Calculated properties

EAM (force field) gives Cr3Si-type Ta₃Pt (remark: without LO-TO splitting) a highest phonon wavenumber at q = 0 (without LO–TO splitting) of 213 cm-1.
PET-OMat-S (machine-learned potential) gives LaCrO3 [R-3c] (remark: not the ground state; without LO-TO splitting) a highest phonon wavenumber at q = 0 (without LO–TO splitting) of 684 cm-1.
GGA-PBEsol predicts that ordered Cd₀.₅Zn₀.₅S [Pmn2₁] (remark: without LO-TO splitting) has a highest phonon wavenumber at q = 0 (without LO–TO splitting) of 320 cm-1.
GGA-PBEsol gives Zr₂S [P6₃/mmc] (remark: without LO-TO splitting) a highest phonon wavenumber at q = 0 (without LO–TO splitting) of 330 cm-1.
HSE06 gives Zr4GeSn3 [P-43m] (remark: without LO-TO splitting) a highest phonon wavenumber at q = 0 (without LO–TO splitting) of 212 cm-1.
PET-OMAD-S (machine-learned potential) gives Ca₄TeSeF₄ [Cmmm] (remark: without LO-TO splitting) a highest phonon wavenumber at q = 0 (without LO–TO splitting) of 360 cm-1.
GGA-PBEsol predicts that Au₃InSnBi [R3] (+3.6% shear strain between [11-20] and [1-100]) (remark: without LO-TO splitting) has a highest phonon wavenumber at q = 0 (without LO–TO splitting) of 152 cm-1.
r²SCAN predicts that alpha-V₂O₅ [Pmmn] (remark: without LO-TO splitting) has a highest phonon wavenumber at q = 0 (without LO–TO splitting) of 1055 cm-1. In the lab, it shows a highest zone-centre phonon of 996 cm⁻¹ (layered V2O5 (PDF 41-1426), powder, operando Raman spectroscopy).
r2SCAN+rVV10 gives GaBi3SeTe5 [Pm] (remark: without LO-TO splitting) a highest phonon wavenumber at q = 0 (without LO–TO splitting) of 185 cm-1.
GGA-PBEsol gives HfIrSb [F4̄3m] (on the lattice of TiIrSb) (remark: without LO-TO splitting) a highest phonon wavenumber at q = 0 (without LO–TO splitting) of 207 cm-1.
HSE06 gives La₂TiNbGe₂ [P4̄m2] (remark: without LO-TO splitting) a highest phonon wavenumber at q = 0 (without LO–TO splitting) of 268 cm-1.
GGA-PBEsol predicts that Hf3ZrO [Pm-3m] (remark: without LO-TO splitting) has a highest phonon wavenumber at q = 0 (without LO–TO splitting) of 459 cm-1.